Simulation summary

crystal & symmetry & system & method & calculated VBM–CBM gap [eV] & measured \\
\hline
AgAlO2 & I-42d & - & HSE & 2.32 & AgAlO2 (Pna21): band gap = 2.95 eV (powder) \\
Sc$_3$PTe(010) & P2$_1$/m, #11 & 7.8 Å thin film & HISS+SOC & 0.00 & - \\
AuCaSrAsO$_6$ & Cm, #8 & - & r²SCAN & 2.06 & - \\
Rh2NiIn3 & P-3m1 & - & HSE12s & 0.00 & - \\
PtIrTe$_6$ & R$\bar{3}$, #148 & - & r²SCAN & 0.00 & - \\
FeV$_2$(10$\bar{1}$0) & P$\bar{3}$m1, #164 & 14.0 Å thin film & r2SCAN+rVV10 & 0.00 & - \\
barium zincate(100) & Pnma, #62 & 6.0 Å thin film & HSE & 2.64 & - \\
Al$_2$In$_3$N$_2$P$_3$ & R3m, #160 & - & HSE12 & 0.00 & - \\
barite-type TlO$_4$Cl(001) & - & 3.7 Å thin film & HSE & 5.90 & - \\
CaMg2Cu2 & I4/mmm & (100) surface, 4.2 Å film & r2SCAN+D3(BJ)-ATM & 0.00 & - \\
AgHfSc(001) & Pnma, #62 & 6.0 Å thin film & HSE03 & 0.00 & - \\
VTi$_2$Ge$_6$(001) & C222, #21 & 6.7 Å thin film & GGA-PBEsol & 0.00 & - \\
Al$_2$Ag$_2$Y & Fmmm, #69 & - & HSE & 0.00 & - \\
SnZrS$_2$Te$_2$ & Pm, #6 & nanosheet, 5 layers thick & HSE06+D3(BJ) & 0.00 & - \\
ScSe2 & - & (001) film, about 10 Å thick, with S for the outermost Se & r²SCAN & 1.43 & - \\
SnMgK$_2$Te$_4$(100) & I$\bar{4}$2m, #121 & 12.8 Å thin film & r²SCAN & 1.56 & - \\